## Co3Au3Sn2 (space group No. 38)
DFT-PBEsol results
b: 5.652 Å
density: 12.92 g/cm³
⟨d_NN⟩: 2.594 Å
longest Sn–neighbour distance in the first coordination sphere: 2.895 Å

## SnZnS2 (space group Pm), -4.5% biaxial strain in the (010) plane
rev-vdW-DF2 results
b: 3.991 Å
c lattice constant: 5.723 Å
density: 4.457 g/cm³
⟨d_NN⟩: 2.370 Å
distance from sulfur to the closest atom in its first coordination shell: 2.281 Å
longest S–neighbour distance in the first coordination sphere: 2.305 Å

## beta-Mn2V2O7 (space group C2/m), +1% biaxial strain in the (100) plane
DFT (r2SCAN) results
b: 8.808 Å
c lattice constant: 5.060 Å
density: 3.901 g/cm³
⟨d_NN⟩: 1.799 Å
distance from manganese to the closest atom in its first coordination shell: 2.061 Å
lattice strain perpendicular to the (100) planes: -1.091 %
experiment: Mn2V2O7 (beta, monoclinic, C2/m): a = 6.713, b = 8.725, c = 4.969 Å (diffraction, on the paper's own axes); unstrained Mn2V2O7 (thortveitite type, C2/m): density = 3.79 g/cm³ (pycnometry)

## Ge2SSe, sheet, +1% uniaxial strain in its plane, at right angles to a shortest lattice vector
DFT-PBEsol results
remark: doubtful
b: 4.110 Å

## SnSi2O6 (space group C222)
DFT-PBEsol results
remark: doubtful
b: 9.554 Å

## α-BiB3O6 (space group C2), +0.75% biaxial strain in the (100) plane
DFT-PBE results
remark: doubtful
b: 5.618 Å
experiment: BiB3O6 (C2): a = 7.12, b = 4.995, c = 6.508 Å (four-circle X-ray diffraction, on the paper's own axes)

## SrPbTi2O6 (space group No. 25), uniaxial [010] strain of +3.6%
DFT-PBE results
b: 7.955 Å
⟨d_NN⟩: 2.026 Å

## ordered Si0.5Ge0.5O2 (space group No. 1), at 2 GPa
DFT (r2SCAN) results
remark: doubtful
b: 7.119 Å

## ZrNiH2 (space group Cmmm)
DFT-PBEsol results
remark: doubtful
b: 7.515 Å

## orthorhombic NaBF4
DFT-PBE results
remark: doubtful
b: 6.314 Å
experiment: a = 6.842, b = 6.272, c = 6.795 Å (293 K, synchrotron powder XRD, on the paper's own axes)

## Pb3SnTi2O9 (space group No. 8), uniaxial [010] strain of +0.5%
DFT (LDA) results
b: 5.582 Å

## Al3B5As8 (space group No. 25)
rev-vdW-DF2 results
remark: doubtful
b: 7.252 Å